Simulation summary

rock-salt yttrium monosulfide | DFT-r2SCAN | c$_{44}$ 26.19 GPa [measured: C44 30 GPa]
TiSiC$_2$ (space group P3m1) | PET-OMat-S (machine-learned potential) | c$_{44}$ 52.99 GPa | Poisson's ratio ν$_H$ in the Hill approximation 0.297 | polycrystalline longitudinal sound velocity 9.023 km/s | transverse sound velocity v$_t$ of the polycrystalline aggregate 4.851 km/s | elastic-constant Debye temperature T$_D$ 706.6 K
WNbAlC (space group P$\bar{3}$m1) | PET-OMat-S (machine-learned potential) | c$_{44}$ 122.4 GPa | Poisson's ratio ν$_H$ in the Hill approximation 0.265 | polycrystalline longitudinal sound velocity 5.851 km/s | transverse sound velocity v$_t$ of the polycrystalline aggregate 3.309 km/s | elastic-constant Debye temperature T$_D$ 452.7 K
HfTiS$_4$ (space group P$\bar{3}$m1) | PBE+D3(BJ) | c$_{44}$ 15.23 GPa | Poisson's ratio ν$_H$ in the Hill approximation 0.196
InGa$_3$Al$_2$Sb$_6$ (space group P3m1) | SevenNet-0 (machine-learned potential) | c$_{44}$ 14.24 GPa | Poisson's ratio ν$_H$ in the Hill approximation 0.341 | Vickers hardness predicted by an empirical model 2.278 GPa | polycrystalline longitudinal sound velocity 3.563 km/s | transverse sound velocity v$_t$ of the polycrystalline aggregate 1.752 km/s | elastic-constant Debye temperature T$_D$ 186.0 K
TiNbO$_4$ (space group R$\bar{3}$m) | MACE-MPA-0 (machine-learned potential) | c$_{44}$ 138.5 GPa | Poisson's ratio ν$_H$ in the Hill approximation 0.380 | polycrystalline longitudinal sound velocity 7.551 km/s | transverse sound velocity v$_t$ of the polycrystalline aggregate 3.318 km/s | elastic-constant Debye temperature T$_D$ 514.4 K
Cu5Hg (space group P3m1) | PET-OMAD-S (machine-learned potential) | c$_{44}$ 33.76 GPa | Poisson's ratio ν$_H$ in the Hill approximation 0.383 | polycrystalline longitudinal sound velocity 4.035 km/s | transverse sound velocity v$_t$ of the polycrystalline aggregate 1.758 km/s | elastic-constant Debye temperature T$_D$ 250.2 K
NiCu2Al3 (space group P4/mmm) | PET-OMat-S (machine-learned potential) | c$_{44}$ 87.04 GPa | Poisson's ratio ν$_H$ in the Hill approximation 0.358
YSc$_3$In$_3$N$_7$ (space group R3m) | PET-OMAD-S (machine-learned potential) | c$_{44}$ 91.32 GPa | Poisson's ratio ν$_H$ in the Hill approximation 0.254 | polycrystalline longitudinal sound velocity 7.054 km/s | transverse sound velocity v$_t$ of the polycrystalline aggregate 4.050 km/s | elastic-constant Debye temperature T$_D$ 581.9 K
Cu2InGaO4 (space group P-3m1) | MACE-MPA-0 (machine-learned potential) | c$_{44}$ 27.29 GPa
InGaSe$_2$ (space group P$\bar{3}$m1) | PET-OMAD-S+D3(BJ) (machine-learned potential) | c$_{44}$ 11.75 GPa | Poisson's ratio ν$_H$ in the Hill approximation 0.282
InGaAlP$_3$ (space group P3m1), on the lattice of InGaAlAs3 | PET-MAD-S 1.6+D3(BJ) (machine-learned potential) | c$_{44}$ 34.82 GPa | Poisson's ratio ν$_H$ in the Hill approximation 0.186 | polycrystalline longitudinal sound velocity 5.382 km/s | transverse sound velocity v$_t$ of the polycrystalline aggregate 3.344 km/s | elastic-constant Debye temperature T$_D$ 378.9 K
InAl$_5$As$_2$Sb$_4$ (space group P3m1) | PET-MAD-S 1.6 (machine-learned potential) | c$_{44}$ 25.58 GPa | Poisson's ratio ν$_H$ in the Hill approximation 0.277 | Vickers hardness predicted by an empirical model 4.256 GPa | polycrystalline longitudinal sound velocity 4.580 km/s | transverse sound velocity v$_t$ of the polycrystalline aggregate 2.545 km/s | elastic-constant Debye temperature T$_D$ 277.3 K
WSi$_3$C$_4$ (space group P3m1) | PET-MAD-S 1.6 (machine-learned potential) | c$_{44}$ 103.3 GPa | Poisson's ratio ν$_H$ in the Hill approximation 0.248 | polycrystalline longitudinal sound velocity 8.188 km/s | transverse sound velocity v$_t$ of the polycrystalline aggregate 4.738 km/s | elastic-constant Debye temperature T$_D$ 706.6 K
YIn$_2$GaO$_6$ (space group R3) | MACE-MPA-0+D3(BJ) (machine-learned potential) | c$_{44}$ 59.35 GPa | Poisson's ratio ν$_H$ in the Hill approximation 0.326 | polycrystalline longitudinal sound velocity 6.042 km/s | transverse sound velocity v$_t$ of the polycrystalline aggregate 3.069 km/s | elastic-constant Debye temperature T$_D$ 441.2 K
LiNiGa$_2$ (space group Fm$\bar{3}$m) | DFT-r2SCAN | c$_{44}$ 95.38 GPa | Poisson's ratio ν$_H$ in the Hill approximation 0.285 | polycrystalline longitudinal sound velocity 5.217 km/s | transverse sound velocity v$_t$ of the polycrystalline aggregate 2.862 km/s | elastic-constant Debye temperature T$_D$ 409.3 K
FeNiTi$_2$O$_6$ (space group R3) | SevenNet-0 (machine-learned potential) | c$_{44}$ 15.20 GPa | Poisson's ratio ν$_H$ in the Hill approximation 0.403 | polycrystalline longitudinal sound velocity 5.919 km/s | transverse sound velocity v$_t$ of the polycrystalline aggregate 2.390 km/s | elastic-constant Debye temperature T$_D$ 366.3 K
NiAgIr$_2$ (space group P4mm) | SevenNet-0 (machine-learned potential) | c$_{44}$ 77.35 GPa | Poisson's ratio ν$_H$ in the Hill approximation 0.353 | polycrystalline longitudinal sound velocity 4.100 km/s | transverse sound velocity v$_t$ of the polycrystalline aggregate 1.952 km/s | elastic-constant Debye temperature T$_D$ 269.4 K
Eu3In2O5F2 (space group I4/mmm) | SevenNet-l3i5 (machine-learned potential) | c$_{44}$ 27.75 GPa | Poisson's ratio ν$_H$ in the Hill approximation 0.357 | polycrystalline longitudinal sound velocity 4.653 km/s | transverse sound velocity v$_t$ of the polycrystalline aggregate 2.197 km/s | elastic-constant Debye temperature T$_D$ 292.6 K
TeMoO6 (space group P4mm) | SevenNet-l3i5 (machine-learned potential) | c$_{44}$ 59.31 GPa | Poisson's ratio ν$_H$ in the Hill approximation 0.218 | polycrystalline longitudinal sound velocity 7.737 km/s | transverse sound velocity v$_t$ of the polycrystalline aggregate 4.643 km/s | elastic-constant Debye temperature T$_D$ 630.1 K
Zn$_3$In$_2$Te$_6$ (space group P3m1) | SevenNet-l3i5+D3(BJ) (machine-learned potential) | c$_{44}$ 5.57 GPa | Poisson's ratio ν$_H$ in the Hill approximation 0.376
Pb6SnSe7 (space group I4/mmm) | GFN1-xTB (tight binding) | c$_{44}$ 14.30 GPa | Poisson's ratio ν$_H$ in the Hill approximation 0.299 | polycrystalline longitudinal sound velocity 4.178 km/s | transverse sound velocity v$_t$ of the polycrystalline aggregate 2.235 km/s | elastic-constant Debye temperature T$_D$ 252.7 K
zinc metasilicate (ZnSiO$_3$) (space group R32) | rigid-ion Morse (force field) | c$_{44}$ 44.01 GPa | Poisson's ratio ν$_H$ in the Hill approximation 0.349 | polycrystalline longitudinal sound velocity 7.778 km/s | transverse sound velocity v$_t$ of the polycrystalline aggregate 3.741 km/s | elastic-constant Debye temperature T$_D$ 603.1 K
lithium hexafluorobismuthate (LiBiF$_6$) (space group R$\bar{3}$) | PET-MAD-S 1.6 (machine-learned potential) | c$_{44}$ 22.88 GPa | Poisson's ratio ν$_H$ in the Hill approximation 0.118 | polycrystalline longitudinal sound velocity 3.071 km/s | transverse sound velocity v$_t$ of the polycrystalline aggregate 2.021 km/s | elastic-constant Debye temperature T$_D$ 279.0 K
Ba$_3$TaSn$_2$O$_9$ (space group P4/mmm) | MACE-MPA-0 (machine-learned potential) | c$_{44}$ 82.02 GPa
Cu2GaBiSe4 (space group I-4) | PET-OMat-S (machine-learned potential) | c$_{44}$ 5.99 GPa | Poisson's ratio ν$_H$ in the Hill approximation 0.415 | polycrystalline longitudinal sound velocity 3.353 km/s | transverse sound velocity v$_t$ of the polycrystalline aggregate 1.277 km/s | elastic-constant Debye temperature T$_D$ 146.6 K
MgHgZnO$_3$ (space group P3m1) | DFT-PBEsol | c$_{44}$ 18.10 GPa
BaCo2PAs (space group I4mm) | SevenNet-0 (machine-learned potential) | c$_{44}$ 31.02 GPa | Poisson's ratio ν$_H$ in the Hill approximation 0.337 | polycrystalline longitudinal sound velocity 4.224 km/s | transverse sound velocity v$_t$ of the polycrystalline aggregate 2.096 km/s | elastic-constant Debye temperature T$_D$ 262.1 K
Ga$_2$AlP$_2$Sb (space group P3m1), on the lattice of Ga2AlAs2Sb | PET-OMat-S (machine-learned potential) | c$_{44}$ 31.71 GPa | Poisson's ratio ν$_H$ in the Hill approximation 0.180 | polycrystalline longitudinal sound velocity 4.813 km/s | transverse sound velocity v$_t$ of the polycrystalline aggregate 3.005 km/s | elastic-constant Debye temperature T$_D$ 333.8 K
YRuBi (space group F$\bar{4}$3m) | vdW-DF2 | c$_{44}$ 22.99 GPa | Poisson's ratio ν$_H$ in the Hill approximation 0.338 | polycrystalline longitudinal sound velocity 3.623 km/s | transverse sound velocity v$_t$ of the polycrystalline aggregate 1.794 km/s | elastic-constant Debye temperature T$_D$ 199.4 K
Pd (space group Fm-3m) | DFT-PBE | c$_{44}$ 64.00 GPa | Poisson's ratio ν$_H$ in the Hill approximation 0.382 | polycrystalline longitudinal sound velocity 4.437 km/s | transverse sound velocity v$_t$ of the polycrystalline aggregate 1.941 km/s | elastic-constant Debye temperature T$_D$ 262.9 K [measured: C44 71.7 GPa (fcc, 298 K), Poisson's ratio 0.375, longitudinal speed of sound 4540 m/s (fcc, 293 K), transverse speed of sound 1900 m/s (fcc), Debye temperature 275 K (from elastic constants, elastic constants extrapolated to 0 K)]
Sn3Ge3N8 (space group R3) | PET-OMAD-S (machine-learned potential) | c$_{44}$ 50.24 GPa | Poisson's ratio ν$_H$ in the Hill approximation 0.322 | Vickers hardness predicted by an empirical model 7.846 GPa | polycrystalline longitudinal sound velocity 5.640 km/s | transverse sound velocity v$_t$ of the polycrystalline aggregate 2.889 km/s | elastic-constant Debye temperature T$_D$ 409.0 K